{"formula": "Ru2Al3", "sg": "I4/mmm", "case": "at 2.5 GPa", "xc": "DFT-r2SCAN", "atomic volume [Å³/atom]": 13.3}
{"formula": "ordered Ga0.5In1.5NSb", "sg": "Pm, monoclinic", "case": "-1.2% uniaxial deformation along [001]", "xc": "DFT-r2SCAN", "atomic volume [Å³/atom]": 21.1}
{"formula": "InGaS2Se", "sg": "Cmc21, orthorhombic", "xc": "r²SCAN+D3(BJ)", "atomic volume [Å³/atom]": 23.3}
{"formula": "ScHfAl4", "sg": "F-43m, cubic", "xc": "PET-OMAD-S (machine-learned potential)", "atomic volume [Å³/atom]": 17.3}
{"formula": "ZnPb4S2Se3", "sg": "I-4m2, tetragonal", "xc": "DFT-r2SCAN", "atomic volume [Å³/atom]": 33.6}
{"formula": "Mn3GaVSe8", "sg": "R3m", "case": "+0.5% biaxial strain in the (0001) plane", "xc": "MACE-MPA-0 (machine-learned potential)", "atomic volume [Å³/atom]": 21.6}
{"formula": "GaAlSe2", "sg": "I4/mcm", "case": "+1.5% biaxial strain in the (001) plane", "xc": "rSCAN", "atomic volume [Å³/atom]": 24.2}
{"formula": "Ca3NiMnO6", "sg": "R-3c, rhombohedral", "xc": "DFT-r2SCAN", "remark": "not the ground state", "atomic volume [Å³/atom]": 11.5}
{"formula": "Fe5Mn3", "sg": "I4/mmm, tetragonal", "xc": "DFT-PBEsol", "atomic volume [Å³/atom]": 10.7}
{"formula": "C24H15F6O8BiS8", "sg": "P-1, triclinic", "xc": "SevenNet-l3i5+D3(BJ) (machine-learned potential)", "atomic volume [Å³/atom]": 11.7}
{"formula": "Y2ScInSb4", "sg": "I-4m2, tetragonal", "xc": "DFT-r2SCAN", "atomic volume [Å³/atom]": 29.0}
{"formula": "PtSi2O4", "sg": "P21/c, monoclinic", "xc": "r²SCAN+rVV10", "atomic volume [Å³/atom]": 10.5}
{"formula": "ordered In0.6Al0.4P0.4Sb0.6", "sg": "R3m, rhombohedral", "xc": "DFT-PBEsol", "atomic volume [Å³/atom]": 28.7}
{"formula": "Ba2Cu2Cr2TeS5", "sg": "Pm", "xc": "DFT-PBEsol", "atomic volume [Å³/atom]": 21.0}
{"formula": "Bi4Te2S", "sg": "R-3m", "xc": "DFT (LDA)", "atomic volume [Å³/atom]": 31.2}
{"formula": "CsRbAgP", "sg": "P21/m, monoclinic", "xc": "DFT-r2SCAN", "atomic volume [Å³/atom]": 33.2}
{"formula": "Ti3SiB", "sg": "Cmcm, orthorhombic", "case": "at 4 GPa", "xc": "DFT-r2SCAN", "atomic volume [Å³/atom]": 13.8}
{"formula": "Mo2VSi2", "sg": "P4/mbm, tetragonal", "case": "biaxial ε∥ = +2.4%, (001) plane", "xc": "PET-MAD-S 1.6 (machine-learned potential)", "atomic volume [Å³/atom]": 14.2}
{"formula": "GeSi2", "sg": "P-3m1, trigonal", "xc": "DFT-r2SCAN", "atomic volume [Å³/atom]": 20.9}
{"formula": "Co3Al4", "sg": "I4/mmm, tetragonal", "case": "biaxial ε∥ = +0.75%, (001) plane", "xc": "SevenNet-0 (machine-learned potential)", "atomic volume [Å³/atom]": 12.7}
{"formula": "VW3NiSi7", "sg": "Pmm2, orthorhombic", "xc": "PET-OMat-S (machine-learned potential)", "atomic volume [Å³/atom]": 15.4}
{"formula": "IrPdSi", "sg": "P4/nmm, tetragonal", "xc": "r²SCAN-L", "atomic volume [Å³/atom]": 14.4}
{"formula": "Ti6AlGa2N3", "sg": "C2/c, monoclinic", "xc": "PET-OMat-S (machine-learned potential)", "atomic volume [Å³/atom]": 13.3}
{"formula": "KAg3F6", "sg": "Cmmm, orthorhombic", "xc": "DFT-r2SCAN", "atomic volume [Å³/atom]": 16.4}
{"formula": "Bi2O2Se", "sg": "I4/mmm", "xc": "DFT-HSE06", "atomic volume [Å³/atom]": 18.4, "experiment": "volume = 18.49 Å³/atom (diffraction)"}
{"formula": "ZrMoSi", "sg": "Pnma", "case": "-2% biaxial strain in the (100) plane", "xc": "DFT-PBEsol", "atomic volume [Å³/atom]": 16.1}
{"formula": "TiWO5", "sg": "Amm2, orthorhombic", "case": "biaxial ε∥ = -3%, (010) plane", "xc": "DFT-r2SCAN", "atomic volume [Å³/atom]": 12.4}
{"formula": "Cu3In2Bi", "sg": "Amm2, orthorhombic", "xc": "DFT-PBEsol", "atomic volume [Å³/atom]": 19.0}
{"formula": "TeI", "sg": "P-1", "xc": "r²SCAN+D3(BJ)", "atomic volume [Å³/atom]": 39.2, "experiment": "TeI (C2/m): volume = 37.97 Å³/atom (diffraction)"}
{"formula": "CsMgBiBr6", "sg": "P-31c", "xc": "DFT-HSE06", "atomic volume [Å³/atom]": 41.0}
{"formula": "BaSr3O4", "sg": "Cmmm", "xc": "vdW-DF2", "atomic volume [Å³/atom]": 19.5}
{"formula": "Ta4AuC2As", "sg": "P-6m2, hexagonal", "case": "biaxial ε∥ = -1.6%, (0001) plane", "xc": "PET-MAD-S 1.6 (machine-learned potential)", "atomic volume [Å³/atom]": 14.3}